DFT results

| crystal | symmetry | case | method | remark | result | observed |
|---|---|---|---|---|---|---|
| In3NAs2 (11-20) surface | P3m1 | 4.0 Å film | PBEsol | - | calculated bandgap energy 1.4 eV | - |
| TiSe | Pnma | (001) surface, 12.5 Å film | LDA | - | density of states within about 0.2 eV of the Fermi energy 1.208 states/eV per atom | - |
| wurtzite AlN (11-20) surface | - | 9.3 Å film | PBEsol | - | electron affinity χ 2.9 eV | AlN (wurtzite, P63mc): electron affinity = 1.9 eV (298 K) |
| Li4AgCl5 | I4/mmm | Se incorporated on the Cl sublattice (next to 1 Ag and 5 Li), 10% Se | HSE06 | doubtful | calculated widest DOS gap near the Fermi level EF 2.850 eV | - |
| MgCd2O3 | P3m1 | (11-20) surface, 5.2 Å film | PET-MAD-S 1.6+D3(BJ) (machine-learned potential) | - | surface energy 1.2 J m-2 | - |
| beta-PbO | Pbcm | - | HSE06@PBE | - | calculated bandgap energy 3.0 eV | band gap = 2.7 eV (at an unstated temperature) |
| In6Ga2Se5S3 | Pm | Br incorporated on the Se sublattice (site 1 of 5), 20% Br | PBE0 | - | calculated widest DOS gap near the Fermi level EF 0.657 eV; calculated ε(lowest unoccupied) − ε(highest occupied) 0.000 eV | - |
| ZrS2 (010) surface | P21/c | 6.3 Å film | PBE0@PBE | - | calculated minimum vertical band gap 2.748 eV | - |